DFT results

Formula & Space group & Case & Method & Remark & Calculated band gap [eV] & observed \\
\hline
HfMoN & Pmn21 & - & PBEsol & - & 0.00 & - \\
Ge2BiSbS5 & Cm & - & HSE06@PBE & - & 0.70 & - \\
HfS2 & - & sheet & HSE06@PBE & - & 2.12 & - \\
NiPd & P4/mmm & P4/mmm order with 22% unlike pairs & LDA & - & 0.00 & - \\
Mn2ZnS3 & Immm & +3% uniaxial strain along [001] & PBEsol & not the ground state & 0.00 & - \\
In2GaAlAs4 & P-4m2 & - & PBEsol & - & 0.21 & - \\
ZnTlGaO4 & R3m & +0.75% biaxial strain in the (10-10) plane & PBE+D4 & - & 0.41 & - \\
GeSn2N4 & Pm & - & PBE & - & 0.33 & - \\
Mg3CTe & Pm-3m & -2.4% biaxial strain in the (001) plane & PBEsol+D3(BJ) & - & 0.61 & - \\
CdZn3S4 & Pm & -2.4% biaxial strain in the (100) plane & PBE0 & - & 3.42 & Cd0.25Zn0.75S (alloy, P63mc): band gap = 3.2 eV (film, optical absorption) \\
α-cobalt iodide & - & - & PBEsol & not the ground state & 0.00 & - \\
AlBNP & P3m1 & on the lattice of GaBNP & HSE06 & - & 2.02 & - \\